First-principles data

At the r2SCANh level, LaAlO3 [P3m1] (on the lattice of GdAlO3) shows a calculated bandgap energy of 4.29 eV. Measurements on unstrained LaAlO3 (R-3c) find a band gap of 5.6 eV (single crystal, optical measurement).
At the DFT-LDA level, CaF2-type NiSi2 (+2% uniaxial strain along [111], other dimensions held) shows a calculated bandgap energy of 0.00 eV.
According to DFT (PBE), TiZrN2 [R-3m, rhombohedral] (+2% biaxial strain in the (0001) plane, other dimensions held) has a calculated bandgap energy of 0.00 eV.
At the AM05 level, LiPtSi [F-43m, cubic] shows a calculated bandgap energy of 0.00 eV.
According to HSE06@PBE, Cs2PtI6 [Fm-3m] (+2.4% biaxial strain in the (001) plane, other dimensions held) has a calculated bandgap energy of 1.37 eV. Experiment gives unstrained Cs2PtI6 (Fm-3m) an optical gap of 1.3 eV (powder, UV-vis-NIR with integrating sphere).
According to DFT (PBE), α-CrCsCl3 [P6_3/mmc, hexagonal] (spins alternating (0001) planes) has a calculated bandgap energy of 0.00 eV.
At the PBE0@PBE level, Bi2Na2S3Te [Cm, monoclinic] (+0.8% uniaxial strain along [100]) shows a calculated bandgap energy of 2.36 eV.
At the r2SCAN+rVV10 level, Ru3Ni [Cmc21] (-3% uniaxial strain along [001]) shows a calculated bandgap energy of 0.00 eV.
At the DFT-LDA level, Sn2CuAgNi4 [R-3m, rhombohedral] (+0.8% biaxial strain in the (0001) plane) shows a calculated bandgap energy of 0.00 eV.
According to DFT (r2SCAN), HfCaH6 [R-3m, rhombohedral] has a calculated bandgap energy of 0.00 eV.
At the PBE+SOC level, Hf2Si4C3Ge3 [P3m1] shows a calculated bandgap energy of 0.00 eV.
According to hybrid DFT (HSE06), SnRb2Br4Cl2 [I4/mmm, tetragonal] has a calculated bandgap energy of 2.49 eV.
At the DFT (PBEsol) level, Sc3InGaN5 [I4mm] (+1% uniaxial strain along [001], other dimensions held) shows a calculated bandgap energy of 0.36 eV.
At the SCAN level, NbScO4 [P-4m2, tetragonal] shows a calculated bandgap energy of 2.25 eV. When NbScO4 (monoclinic wolframite-type, P2/c) is measured, the band gap is 4.8 eV (powder, UV-vis diffuse reflectance).
At the GW (G0W0@PBE) level, Al2Ga3InP6 [Pm, monoclinic] (+1.5% uniaxial strain along [010], other dimensions held) shows a calculated bandgap energy of 2.17 eV.
According to DFT (PBE), Sr2HfPbO6 [P4/mmm] (remark: doubtful) has a calculated bandgap energy of 0.68 eV.
At the PBE0 level, MgHg3S2Se2 [P3m1] shows a calculated bandgap energy of 1.22 eV.
According to DFT (PBEsol), TiKSe2 [R3m, rhombohedral] (-4.5% biaxial strain in the (0001) plane) has a calculated bandgap energy of 0.00 eV.
At the hybrid DFT (HSE06) level, GdLaO2Te [P3m1, trigonal] shows a calculated bandgap energy of 1.76 eV.
At the DFT-LDA level, HfTaC2 [P-3m1, trigonal] shows a calculated bandgap energy of 0.00 eV.
According to DFT (PBE), WNb2Ta2P5 [R-3m, rhombohedral] has a calculated bandgap energy of 0.00 eV.
According to hybrid DFT (HSE06), SrO [P4/nmm, tetragonal] has a calculated bandgap energy of 4.60 eV. Experiment gives SrO (Fm-3m) a band gap of 5.8 eV.
According to LDA (VWN), Sb [P6/mmm, hexagonal] (at 1 GPa) has a calculated bandgap energy of 0.00 eV. When Sb (amorphous) at ambient pressure is measured, the band gap is 0.1 eV.
At the GW (G0W0@PBEsol) level, moissanite-6H (SiC) shows a calculated bandgap energy of 2.87 eV. As measured, it has a band gap of 2.86 eV (6H, 298 K, indirect).